DFT results

1. InGaAlAs3 (space group P3m1): B3LYP computed minimum direct energy gap 0.938 eV
2. defect chalcopyrite mercury selenogallate, +0.75% axial strain in the [001] direction: GGA-PBE computed minimum direct energy gap 1.054 eV [experimental value: unstrained HgGa2Se4 (thiogallate, I-4): smallest direct gap = 1.95 eV (300 K, optical)]
3. GeSi5 (space group Imm2), +3% axial strain in the [001] direction: WC computed minimum direct energy gap 1.020 eV
4. SiWO5 (space group I4mm), pressurized to 1.5 GPa: HSE06@PBE computed minimum direct energy gap 3.501 eV
5. trimagnesium diphosphide (Mg3P2) (space group Pn-3m): HSE06@PBE computed minimum direct energy gap 1.927 eV [experimental value: Mg3P2 (Ia-3): band gap = 1.6 eV (approximate value)]
6. GeSiO4 (space group Cmmm), pressurized to 6 GPa: PBE0@PBE computed minimum direct energy gap 6.129 eV
7. Ca2In2O5 (space group Ima2), +1% biaxial strain in the (001) plane: HSE06@PBE computed minimum direct energy gap 2.186 eV
8. InAlN2 (space group P3m1): HSE06@PBE computed minimum direct energy gap 1.298 eV [experimental value: Al0.5In0.5N (alloy, wurtzite, P63mc): optical gap = 2.56 eV (film, sputtered on sapphire, degenerate n-type 10^20-10^21 cm-3, Burstein-Moss shifted)]
9. AlGa3P4 (space group P-43m): PBE0 computed minimum direct energy gap 2.926 eV
10. GeSi7 (space group Pmm2), at 4 GPa: rSCAN computed minimum direct energy gap 0.799 eV
11. stannous sulfide (SnS), 2D sheet: r²SCAN (remark: doubtful: it relaxed to a cell whose proportions differ from the given one's by over 8%) computed minimum direct energy gap 2.080 eV
12. zinc tin trioxide (ZnSnO3) (space group C2/m), (100) in-plane biaxial strain of +1.6%: LDA computed minimum direct energy gap 0.572 eV [experimental value: unstrained ZnSnO3 (R-3): optical gap = 3.7 eV (at an unstated temperature, by optical absorption)]
13. wurtzite magnesium monoxide (space group P63mc), shear strain of +2.25% between the [1-100] and [11-20] directions: HSE06@PBE computed minimum direct energy gap 5.070 eV [experimental value: unstrained MgO (rock salt, Fm-3m): band gap = 7.7 eV]
14. BaCaHf2O6 (space group P4/mmm), in the unit cell of BaSrHf2O6: r²SCAN computed minimum direct energy gap 4.530 eV
15. Pb2ZrTiO6 (space group P4/mmm), at 5 GPa, started as Cmmm: GGA-PBE computed minimum direct energy gap 2.302 eV
16. Y3GaAs4 (space group P3m1), pressurized to 8 GPa: revPBE computed minimum direct energy gap 0.186 eV
17. wurtzite carborundum, -1.5% [0001] uniaxial strain, lateral dimensions fixed: rSCAN computed minimum direct energy gap 4.358 eV [experimental value: unstrained SiC (3C, F-43m): smallest direct gap = 6.0 eV (298 K)]
18. zirconium orthogermanate (ZrGeO4) (space group Pmn21): GGA-PBE computed minimum direct energy gap 1.767 eV
19. MgZn2O3 (space group P3m1): GGA-PBEsol computed minimum direct energy gap 1.183 eV [experimental value: MgZn2O3 (alloy, P63mc): band gap = 3.99 eV (film, optical transmission)]
20. cubic monocalcium silicate perovskite (space group Pm-3m): GW (G0W0@LDA) computed minimum direct energy gap 6.811 eV
21. rutile titanium(IV) oxide (space group P42/mnm), +2.4% axial strain in the [001] direction: GFN1-xTB (tight binding) computed minimum direct energy gap 1.441 eV [experimental value: unstrained TiO2 (rutile, P42/mnm): smallest direct gap = 3.2 eV]
22. MgCd3Te4 (space group Cm), +2.4% biaxial strain parallel to (010), zero out-of-plane strain: HSE06@PBE computed minimum direct energy gap 1.644 eV
23. SnGeBi2Te5 (space group R3m): HSE06 (remark: doubtful: the gap is so narrow that the bands may be crossed or inverted) computed minimum direct energy gap 0.174 eV
24. SnGe2O6 (space group C222): PBE0 computed minimum direct energy gap 5.141 eV